Simulation summary

At the the Hubbard-I limit (on PBEsol, with multiplets scaled to measurement) level, Eu₂BrClF₂ (P4mm) shows a f-ion oxidation state (Hubbard-I) of 2.

According to the Hubbard-I limit (on PBEsol, with multiplets scaled to measurement), TmIn2Sn (P4/mmm) has a f-ion oxidation state (Hubbard-I) of 3 and a Hubbard-I excitation energy for fⁿ → fⁿ⁺¹ + valence-band hole of 1.2 eV.

At the the Hubbard-I limit (on PBEsol, with multiplets scaled to measurement) level, BeEuSiO₄ (I4̄) shows a f-ion oxidation state (Hubbard-I) of 2.

According to the Hubbard-I limit (on PBEsol, with multiplets scaled to measurement), PdSmKO₃ (C2/m) has a f-ion oxidation state (Hubbard-I) of 3 and a Hubbard-I excitation energy for fⁿ → fⁿ⁺¹ + valence-band hole of 3.4 eV.

At the the Hubbard-I limit (on PBEsol, with multiplets scaled to measurement) level, BeYbGe (P4/nmm) shows a f-ion oxidation state (Hubbard-I) of 2.

According to the Hubbard-I limit (on PBEsol, with multiplets scaled as the lanthanides' are), PuCoC2 (Amm2) has a f-ion oxidation state (Hubbard-I) of 3 and a Hubbard-I excitation energy for fⁿ → fⁿ⁺¹ + valence-band hole of 2.8 eV.

At the the Hubbard-I limit (on PBEsol, with multiplets scaled as the lanthanides' are) level, U2RhC2 (I4/mmm) shows a f-ion oxidation state (Hubbard-I) of 4 and a Hubbard-I excitation energy for fⁿ → fⁿ⁺¹ + valence-band hole of 1.5 eV.

At the the Hubbard-I limit (on PBEsol, with multiplets scaled as the lanthanides' are) level, UBe₄N₄ (I4/m) shows a f-ion oxidation state (Hubbard-I) of 4 and a Hubbard-I excitation energy for fⁿ → fⁿ⁺¹ + valence-band hole of 1.2 eV.

At the the Hubbard-I limit (on PBEsol, with multiplets scaled to measurement) level, Fe₂EuP₂ (I4/mmm) shows a f-ion oxidation state (Hubbard-I) of 2.

According to the Hubbard-I limit (on PBEsol, with multiplets scaled to measurement), SmTlTe₂ (R3̄m) has a f-ion oxidation state (Hubbard-I) of 3 and a Hubbard-I excitation energy for fⁿ → fⁿ⁺¹ + valence-band hole of 1.4 eV.

At the the Hubbard-I limit (on PBEsol, with multiplets scaled to measurement) level, Rh₂EuSb (Cmcm) shows a f-ion oxidation state (Hubbard-I) of 3 and a Hubbard-I excitation energy for fⁿ → fⁿ⁺¹ + valence-band hole of 0.1 eV.

According to the Hubbard-I limit (on PBEsol, with multiplets scaled as the lanthanides' are), UB₄ (P4/mbm) has a f-ion oxidation state (Hubbard-I) of 3 and a Hubbard-I excitation energy for fⁿ → fⁿ⁺¹ + valence-band hole of 4.6 eV.